First-principles data

| Compound | Space group | System | Method | Remark | Result | measured |
|---|---|---|---|---|---|---|
| SrHgGeSe4 | Ama2 | at 2 GPa | r²SCAN | - | theoretical smallest direct gap 1.404 eV | SrHgGeSe4 (Ama2) at ambient pressure: band gap = 2.42 eV (powder) |
| Lu$_{3}$Cu$_{3}$SeS$_{5}$ | P31m | +3% shear strain between [1-100] and [11-20] | GGA-PBEsol | - | theoretical smallest direct gap 1.658 eV | - |
| CH7P7Se4 | Pc | - | EV93 | - | theoretical smallest direct gap 0.911 eV | - |
| C$_{3}$H$_{5}$NS$_{2}$ | P-1 | at 6 GPa | r²SCAN | - | theoretical smallest direct gap 2.599 eV | - |
| Ta$_{2}$CoIrSi$_{2}$ | P-4m2 | - | r²SCAN | - | theoretical smallest direct gap 1.296 eV | - |
| SiHF$_{3}$ | P6$_{3}$ | at 2 GPa | HSE06+D3 | - | theoretical smallest direct gap 10.63 eV | - |
| CaHfS$_{3}$ | R-3 | - | HSE12 | - | theoretical smallest direct gap 3.732 eV; median optical transition energy E$_{med}$ 6.952 eV | - |
| Li$_{2}$GeO$_{3}$ | Cmc2$_{1}$ | - | PBEsol+D3(BJ) | - | theoretical smallest direct gap 3.812 eV | optical gap = 6.0 eV |
| KSbF$_{6}$ | R-3 | on the lattice of KUF6 | HISS | - | theoretical smallest direct gap 9.007 eV; elastic stiffness constant C$_{11}$ 12.35 GPa; elastic stiffness constant C$_{12}$ 11.00 GPa; elastic stiffness constant C$_{13}$ 4.39 GPa; elastic stiffness constant C$_{33}$ 4.23 GPa; elastic stiffness constant C$_{44}$ 5.31 GPa | - |
| 3R-CuAlO$_{2}$ | - | +3% uniaxial strain along [1-100] | HSE06 | doubtful: the result may have an error that comes from the set-up or the analysis | theoretical smallest direct gap 4.003 eV; longitudinal stress in uniaxial tension (+) or compression (−) 7.413 GPa | - |
| Rh2O3(III)-type In$_{2}$O$_{3}$ | - | - | DD-RSH-CAM | - | theoretical smallest direct gap 3.634 eV | In2O3 (cubic, Ia-3): band gap = 2.8 eV |
| Cs$_{2}$Mg$_{2}$Zn$_{6}$As$_{3}$P$_{3}$ | C2 | C2 order with 73% unlike pairs | HSE06 | - | theoretical smallest direct gap 1.175 eV | - |